Computed values

CaN₆ [P2₁/m, monoclinic]; SOGGA11-X; calculated band gap: 6.57 eV
CoAg₂AuIn₂ [P4̄m2, tetragonal]; MACE-MPA-0 (machine-learned potential) (remark: without LO-TO splitting); top optical phonon: 143 cm-1
IrSi₂ [Fm3̄m, cubic]; LAK; density of states within about 0.2 eV of the Fermi level: 0.296 states/eV per atom; mean Fermi velocity: 9.163 10⁵ m/s
diantimony trisulfide (Sb₂S₃) [P2₁/m, monoclinic]; OFR2; onset of strong absorption (10 per μm): 1.444 eV; reflectance at 589 nm: 48.91 %; refractive index at 589 nm: 4.539; extinction coefficient at 589 nm: 2.203; refractive index at 193 nm: 1.234; extinction coefficient at 193 nm: 1.796; vs experimental value: Sb2S3 (amorphous): refractive index 2.943 (at 800 nm, ellipsometry)
elemental nitrogen (N) [P6₃/mmc, hexagonal], P = 1.5 GPa; HSE06+BSE; median energy of the optical transitions: 12.62 eV
D022 Pd₃In, (001) biaxial strain, ε = -2%; MS-B86bl; density of states within about 0.2 eV of the Fermi level: 0.551 states/eV per atom; mean Fermi velocity: 5.163 10⁵ m/s; energy relative to the unstrained cell: 5.248 meV/atom; mean in-plane stress, positive in tension: -2.477 GPa
cubic perovskite SrFeO3 [Pm-3m], spins up-up-down; PBEsol+SOC; net moment: 0.24 μB/atom; vs experimental value: SrFeO3 (Pm-3m): saturation moment per atom 0.7 μB (in a saturating field, 4 K, pulsed-field magnetization along [111])
TiRu₅Al₄ [P4/mmm, tetragonal], P = 5 GPa; MS-PBEl; volume: 13.3 Å³/atom